Computed values

At the PET-OMat-S (machine-learned potential) level, orthorhombic VCr<sub>3</sub>C<sub>4</sub> (#47) shows an average volume per atom of 9 Å3/atom.

According to MACE-MPA-0 (machine-learned potential), ScAlO3 (Pm-3m) has a Voigt–Reuss–Hill shear modulus of 124.8 GPa, an isotropic Young's modulus in the Voigt–Reuss–Hill (VRH) scheme of 313.9 GPa, a total energy with respect to the I4/mcm structure of 217.6 meV atom⁻¹, a ν (Hill average) of 0.258, a longitudinal sound velocity v<sub>l</sub> (polycrystalline) of 9.598 km s⁻¹ and a transverse elastic wave velocity in the polycrystal of 5.480 km s⁻¹. Experimentally, ScAlO3 (Pnma) has a transverse speed of sound of 4.86 km/s (polycrystal, bulk density 4.15 g/cm3). Experimentally, ScAlO3 (perovskite, Pnma) has a shear modulus of 140 GPa (isotropic aggregate) and a longitudinal speed of sound of 10.08 km/s (isotropic aggregate).

According to GGA-PBEsol, trigonal Ge<sub>5</sub>C<sub>3</sub> (#156) has an E<sub>f</sub> of 0.5 eV atom⁻¹.

At the GGA-PBE level, orthorhombic HFeSe<sub>2</sub> (#58) (+1% biaxial strain in the (001) plane) shows a largest local magnetic moment (spin contribution) of 0.867 μ_B, an elastic strain energy of 1.737 meV atom⁻¹ and a ⟨σ<sub>∥</sub>⟩ (tension positive) of 1.704 GPa.

According to GGA-PBE, Pr2Ni2In (P4/mbm) has a lattice parameter along the a axis of 7.579 angstrom and a unit-cell edge length c of 3.854 angstrom.

At the GGA-PBEsol level, tetragonal ordered Mg<sub>0.6</sub>Cd<sub>0.4</sub>O (#139) (+2.4% biaxial strain in the (100) plane) shows a m<sub>e</sub>* of 0.21 m_0.

At the GGA-PBEsol level, spinel TiS<sub>2</sub> shows a bulk modulus B<sub>0</sub> of 53 GPa. Experiment gives TiS2 (P-3m1) a bulk modulus of 45.9 GPa.

At the GGA-PBEsol level, MnFeB2 (P21/m) (-0.5% biaxial strain in the (001) plane) shows a longest center-to-vertex distance in the B coordination polyhedron of 1.790 angstrom and a (001) out-of-plane strain of 0.536 %.

According to GGA-PBE, K4AgAuBi2 (C2/m) has a m<sub>e</sub>* of 0.20 m_0.

According to GLLB-SC, B1 RbCl has a calculated VBM–CBM gap of 9.8 eV. As measured, it has a band gap of 8.3 eV.

According to GGA-PBEsol, tetragonal BaTiO<sub>3</sub> (#99) (+2% uniaxial strain along [100]) (remark: without LO-TO splitting) has a highest phonon wavenumber at q = 0 (without LO–TO splitting) of 510 cm⁻¹. In experiments on unstrained BaTiO3 (P4mm), the highest zone-centre phonon is 515 cm⁻¹ (single crystal, Raman).

According to MACE-MPA-0 (machine-learned potential), PdAu4 (C2/m) has an average volume per atom of 17 Å3/atom.

According to SevenNet-l3i5 (machine-learned potential), GaLu3O6 (R3) (remark: without LO-TO splitting) has a highest phonon wavenumber at q = 0 (without LO–TO splitting) of 607 cm⁻¹.

According to vdW-DF-C09, orthorhombic Ru<sub>4</sub>Rh<sub>2</sub>CoCuAl<sub>8</sub> (#65) has a calculated VBM–CBM gap of 0.0 eV.

At the GGA-PBEsol level, Al5P4As (Imm2) (remark: without LO-TO splitting) shows a highest phonon wavenumber at q = 0 (without LO–TO splitting) of 442 cm⁻¹.

According to HSE06@PBE, SnSi7Ge8 (Cm) (-2.4% biaxial strain in the (100) plane) has a calculated VBM–CBM gap of 0.7 eV.